First-principles data

WC predicts that K4GaBr5 (space group I4) has an atomic volume of 34.4 Å^3/atom.
LDA gives hexagonal AuRbS (space group P-6m2, hexagonal) a ΔH$_{f}$ of -0.70 eV per atom.
r2SCAN predicts that orthorhombic Al$_{3}$Ga$_{2}$P$_{3}$As$_{2}$ (space group Imm2, orthorhombic) has a longest Al bond length in the first coordination shell of 2.446 Å.
PBEsol+DMFT gives L12 FePt3 (space group Pm-3m) (remark: not the ground state) a maximum PM-phase persistent d-shell moment of 2.925 μB and a max. d-shell μ$_{inst}$ of 3.062 μB.
r2SCAN predicts that monoclinic Al$_{5}$Ti (space group Cm, monoclinic) has a ΔH$_{f}$ of -0.18 eV per atom.
HSE06 predicts that tetragonal Ga$_{2}$ScLa (space group P4/mmm, tetragonal) (remark: without LO-TO splitting) has a top zone-centre optical mode of 204 cm^-1.
AM05 predicts that tetragonal CrZr$_{5}$ (space group P4/mmm, tetragonal) has a calculated band gap E$_{g}$ of 0.00 eV.
PBEsol predicts that Ba2PtAu (space group Amm2) (at 6 GPa) has a calculated band gap E$_{g}$ of 0.00 eV.
PBEsol predicts that trigonal Al$_{2}$Ta$_{4}$CN (space group P-3m1, trigonal) has an elastic stiffness c33 of 356.5 GPa, an elastic stiffness c44 of 159.8 GPa, a Poisson's ratio from the Hill-averaged bulk and shear moduli of 0.256, an aggregate compressional wave velocity V$_{P}$ of 5.617 km s⁻¹, a polycrystalline shear wave velocity of 3.216 km s⁻¹ and a θ$_{D}$ from elastic constants of 443.0 K.
r2SCAN predicts that rhombohedral SnLa$_{2}$MgO$_{6}$ (space group R-3, rhombohedral) (ε_[0001] = +2.4%, uniaxial) has a calculated direct band gap of 5.124 eV.
r2SCAN gives orthorhombic Ti$_{2}$BN (space group Cmcm, orthorhombic) a lattice parameter a of 3.138 Å, a lattice parameter b of 17.10 Å, a lattice parameter c of 3.008 Å, a density of 4.959 g/cm3, a mean NN distance of 1.954 Å and a minimum first-shell coordination distance d$_{min}$ of Ti of 2.002 Å.
vdW-DF-C09 predicts that orthorhombic AgMo (space group Amm2, orthorhombic) (remark: doubtful: it includes the strain energy of another functional's geometry) has a ΔH$_{f}$ of 0.47 eV per atom.
AM05 gives ScPtCo2 (space group P4/mmm) (at 10 GPa) (remark: doubtful: the run may have ended in a false, metastable or unconverged electronic or spin state) a D(E) averaged from about 0.2 eV below to about 0.2 eV above E$_{F}$ of 1.663 states/eV per atom, an average Fermi velocity of 2.215 10⁵ m/s and a largest on-site spin moment of 0.000 μB.
In the lab, unstrained FeCo2Si (L2_1 Heusler, Fm-3m) shows a saturation moment per atom of 1.492 μB (5 K, SQUID magnetometry). LAK gives cubic FeCo$_{2}$Si (space group Fm-3m, cubic) (ε_[001] = -2.4%, uniaxial) a net magnetic moment μ of 1.50 μB per atom.
PET-MAD-S 1.6 (machine-learned potential) predicts that orthorhombic CaK$_{2}$H$_{3}$F (space group Immm, orthorhombic) (-0.5% equibiaxial strain in (001)) (remark: without LO-TO splitting) has a top zone-centre optical mode of 1328 cm^-1.
PBEsol predicts that trigonal Ga$_{4}$N$_{3}$As (space group P3m1, trigonal) (ε_[1-100] = +3%, uniaxial) (remark: without LO-TO splitting) has a top zone-centre optical mode of 625 cm^-1.